crystal, space group, case, theory, remark, result, experimental value
CuCd2GaSe4, I-4, -, HSE12s, without LO-TO splitting, ω_max(Γ) 249 1/cm, -
PdGa₅, P6̄2m, -, BEEF-vdW, -, calculated band gap Eg 0.00 eV, "PdGa5 (I4/mcm): band gap 0 eV (a metal, no gap)"
TiNiCuAl, F4̄3m, at 12 GPa, SCAN, -, density of states within about 0.2 eV of the Fermi energy 0.449 states/eV per atom; mean Fermi velocity ⟨vF⟩ 3.521 10⁵ m/s, -
Sc₂SnO₅, Cmc2₁, -, rigid-ion Morse (force field), without LO-TO splitting, ω_max(Γ) 842 1/cm, -
ordered HgSe₀.₇₅Te₀.₂₅, R3m, -, PET-MAD-S 1.6 (machine-learned potential), without LO-TO splitting, ω_max(Γ) 174 1/cm, -
AgCu2AsS4, Pmn21, -, DFT (r2SCAN), -, formation energy per atom -0.26 eV/atom, -
V2Mn3, Fmmm, -, DFT (PBEsol), -, density of states within about 0.4 eV of the Fermi energy 1.097 states/eV per atom, -
MgSb2C2, P-3m1, -, DFT (PBEsol), doubtful: it relaxed to a cell whose proportions differ from the given one's by over 8%, lowest optical phonon frequency at Γ (imaginary shown as negative) 66.27 1/cm, -
LaLuCu₂O₂Te₂, P4mm, -, PBEsol+U, -, lowest optical phonon frequency at Γ (imaginary shown as negative) 49.60 1/cm; average high-frequency dielectric constant 8.746; isotropically averaged refractive index n(λ → ∞) 2.957, -
Rb₂LiInF₆, Fm3̄m, -, DFT-LDA, -, V/N 13.7 Å³ per atom, -
TaNbPd, P4/nmm, -, DFT (r2SCAN), -, density of states within about 0.2 eV of the Fermi energy 0.733 states/eV per atom; isotropically averaged Drude plasma energy 4.984 eV; in-plane Drude plasma frequency 5.482 eV; unscreened plasma frequency along c 3.797 eV; direction-averaged ρλ 10.10 10⁻¹⁶ Ω m²; resistivity–mean free path product in the basal plane 8.279 10⁻¹⁶ Ω m², -
ordered La₃AsSe₁.₅S₀.₅, C2, -, DFT (r2SCAN), -, density of states within about 0.4 eV of the Fermi energy 0.479 states/eV per atom, -
RbAgBr2, R-3m, -, DFT (r2SCAN), without LO-TO splitting, ω_max(Γ) 117 1/cm, -
GaN, R3m, -1.6% biaxial strain in the (0001) plane, Tersoff (force field), -, strain energy 7.868 meV per atom; avg. in-plane stress (+ = tension) -7.047 GPa, -
RuPtNiSi3, R3m, -, DFT (PBEsol), -, V/N 14.5 Å³ per atom, -
WMnNiAl, F4̄3m, +1.5% shear strain between [001] and [110], rMS-RPBEl, -, calculated band gap Eg 0.00 eV, -
Zr₃Sn, P6₃/mmc, -, DFT (PBEsol), without LO-TO splitting, ω_max(Γ) 200 1/cm, -
HgMg3Se3Te, P3m1, +2.4% biaxial strain in the (11-20) plane, DFT (r2SCAN), -, lowest optical phonon frequency at Γ (imaginary shown as negative) 24.83 1/cm, -
ScNbFe₄, F4̄3m, -, PET-OMat-S (machine-learned potential), -, formation energy per atom -0.20 eV/atom, -
AgZn₂InO₄, I4̄2m, -2% uniaxial strain along [110], DFT (PBEsol), -, strain energy 1.244 meV per atom; axial stress under uniaxial loading (tensile positive) -1.457 GPa, -
Ca₃Li₂Zn₂P₄, P3̄m1, -, DFT (PBEsol), -, bulk modulus 62 GPa, -
Al₂Te₃, Cm, -, DFT (PBEsol), doubtful, average high-frequency dielectric constant 8.501; isotropically averaged refractive index n(λ → ∞) 2.916, -
MgPbSnS₃, P3m1, -, DFT-LDA, -, V/N 21.7 Å³ per atom, -
HgMn₃S₂Te₂, Cm, -, DFT (PBEsol), -, lattice parameter along the a axis 26.73 Å; b 4.134 Å; cell length c 7.064 Å; ρ 5.834 g/cm3; ⟨dNN⟩ 2.455 Å; cell angle beta (conventional cell) 93.06 degrees, -